DFT results

Crystal  Space group  Case  observed  Theory  Remark  Result
ordered Hg0.25Zn0.75Se  P3m1, trigonal  -  -  DFT (r2SCAN)  -  E_f -0.7 eV/atom
ordered Hf0.25Ti0.75O2  P2, monoclinic  -  -  DFT-PBE  -  volume per atom 11 Å^3/atom
Ge9C  Cm, monoclinic  (010) biaxial strain, ε = -1.5%  -  DFT-PBEsol  -  unit cell dimension a 12.58 Å; b-axis length 3.897 Å; cell parameter along the c axis 9.330 Å; mass per unit volume 5.548 g/cm^3; mean NN distance 2.264 Å; shortest C–X distance (X in the first shell) 1.993 Å
In4Te  P-42_1c, tetragonal  -  -  DFT-PBEsol  -  volume per atom 27 Å^3/atom
ordered W0.5Mo0.5S1.75Se0.25  Cm, monoclinic  (100) biaxial strain, ε = -1.2%  -  PBE+D3(BJ)  -  calculated bandgap energy 0.8 eV
CeNi4Si  Cmmm  +1.5% biaxial strain in the (001) plane, other dimensions held  -  DFT-PBE  -  E_strain 6.187 meV atom⁻¹; direction-averaged in-plane stress σip (positive for tension) 4.531 GPa
BeCd4Zn3Te8  Pm, monoclinic  (100) biaxial strain, ε = +1%  -  DFT (LDA)  -  unit cell dimension a 7.461 Å; b-axis length 4.362 Å; cell parameter along the c axis 14.43 Å; mass per unit volume 5.924 g/cm^3; mean NN distance 2.608 Å; shortest Zn–X distance (X in the first shell) 2.579 Å
ordered Sr0.5Ca0.5TiO3  I-42m, tetragonal  (001) biaxial strain, ε = -1.5%  -  PET-OMat-S (machine-learned potential)  -  volume per atom 12 Å^3/atom
indium monosulfide  P-6m2, hexagonal  (0001) biaxial strain, ε∥ = +3%, ε⊥ = 0  unstrained InS (Pnnm): highest zone-centre phonon 317.6 cm⁻¹ (single crystal, 300 K, Raman scattering)  PBE+D3(BJ)  without LO-TO splitting  ω_max(Γ) 270 1/cm
Na2TaNbO6  R3  -  -  DFT (r2SCAN)  -  effective mass of electrons 0.75 m_e
NiFe  R-3m, rhombohedral  -  NiFe (alloy, Fm-3m): ordered moment 2.6 μB (for Fe, neutron diffuse scattering)  DFT (r2SCAN)  -  electronic DOS in a window of about ±0.4 eV centered on the Fermi energy 0.824 states/eV per atom; spin polarization around the Fermi energy -69.73 %; maximum spin magnetic moment on a single atom 2.774 μ_B
ordered Mg0.5Zn0.5O  P3m1, trigonal  (11-20) biaxial strain, ε = +3%  -  DFT-PBEsol  -  lowest q = 0 optical phonon frequency ν_opt (minus sign if imaginary) 121.1 1/cm; relative permittivity εr (electronic contribution, averaged over directions) 3.870
ordered NiGe0.5Si0.5  Pmc2_1, orthorhombic  -  -  DFT-PBE  -  electronic DOS in a window of about ±0.2 eV centered on the Fermi energy 0.306 states/eV per atom
AuAlAsCl  R3m, rhombohedral  -  -  SevenNet-0 (machine-learned potential)  -  E_f -0.4 eV/atom
YBaPI2  P-6m2, hexagonal  under 6 GPa  -  rVV10  -  volume per atom 37 Å^3/atom
MgHg5S6  P3m1, trigonal  -  -  PET-OMat-S (machine-learned potential)  -  lowest q = 0 optical phonon frequency ν_opt (minus sign if imaginary) 19.33 1/cm
HfSiC2  P63mc  +1% biaxial strain in the (10-10) plane  -  DFT (r2SCAN)  -  lowest q = 0 optical phonon frequency ν_opt (minus sign if imaginary) 49.51 1/cm; relative permittivity εr (electronic contribution, averaged over directions) 10.90; polarization-averaged long-wavelength refractive index 3.301
Li2Fe2CS  P4mm, tetragonal  -  -  PW91  -  electronic DOS in a window of about ±0.2 eV centered on the Fermi energy 0.496 states/eV per atom
AlB3N4  Imm2, orthorhombic  -  -  PBE+D3(BJ)  -  volume per atom 10 Å^3/atom
hafnium diselenide  -  freestanding sheet, using the TiSe2 cell parameters  -  WC  -  electronic DOS in a window of about ±0.2 eV centered on the Fermi energy 0.218 states/eV per atom
ordered Sn1.5Ge0.5SiN4  Pm, monoclinic  (100) biaxial strain, ε = -0.75%  -  DFT (r2SCAN)  -  distance from germanium to the furthest atom in its first coordination sphere 1.878 Å; εzz (z normal to the (100) plane) 0.537 %
TiSi2O6  C222, orthorhombic  -2.4% [010] uniaxial strain  -  DFT-PBE  -  lowest q = 0 optical phonon frequency ν_opt (minus sign if imaginary) -55.88 1/cm; relative permittivity εr (electronic contribution, averaged over directions) 2.756
B11 TiAg  P4/nmm  +1.5% biaxial strain in the (001) plane  unstrained TiAg (P4/mmm): volume 17.17 Å³/atom (diffraction)  DFT-PBE  -  volume per atom 18 Å^3/atom
SnSrTi2O6  Fm-3m, cubic  -  -  SevenNet-0 (machine-learned potential)  -  GH 88.82 GPa; modulus of elasticity (Hill average) 226.4 GPa; C11 286.6 GPa; C12 108.1 GPa; C44 88.54 GPa; Poisson's ratio (Voigt–Reuss–Hill average) 0.275
CrSe  P63/mmc  -  ordered moment 2.9 μB (powder, for Cr, in the basal plane, neutron diffraction)  DFT-PBEsol  not the ground state  electronic DOS in a window of about ±0.2 eV centered on the Fermi energy 0.729 states/eV per atom; average band velocity magnitude at EF 3.341 10⁵ m/s; spin polarization around the Fermi energy 43.42 %; maximum spin magnetic moment on a single atom 3.073 μ_B
TiW3C2  P6_3/mmc, hexagonal  -  -  SevenNet-0 (machine-learned potential)  without LO-TO splitting  ω_max(Γ) 542 1/cm
TaW5CN5  P3m1  -  -  DFT (r2SCAN)  -  volume per atom 11 Å^3/atom
HfAl  P4/mmm, tetragonal  -  HfAl (amorphous): density 8.34 g/cm³ (mechanically alloyed powder, hot pressed to full density)  DFT (r2SCAN)  -  mass per unit volume 9.210 g/cm^3; mean NN distance 2.961 Å; unit cell dimension a 2.989 Å; cell parameter along the c axis 4.146 Å; average Hf-site bond length (12 nearest neighbors) 2.970 Å
Ge5Si3  P3m1  -1.6% uniaxial strain along [11-20]  -  DFT-PBEsol  without LO-TO splitting  ω_max(Γ) 476 1/cm
ScIn3B3  R3m, rhombohedral  (0001) biaxial strain, ε∥ = +4.5%, ε⊥ = 0  -  DFT-PBE  -  electronic DOS in a window of about ±0.2 eV centered on the Fermi energy 0.411 states/eV per atom
Ti4Cr3N7  C2/m, monoclinic  -  -  DFT-PBEsol  -  magnetic moment 0.4 μB per atom
Y2PCl3  P4/mmm, tetragonal  +3% [110] uniaxial strain  -  DFT (LDA)  -  electronic DOS in a window of about ±0.2 eV centered on the Fermi energy 0.316 states/eV per atom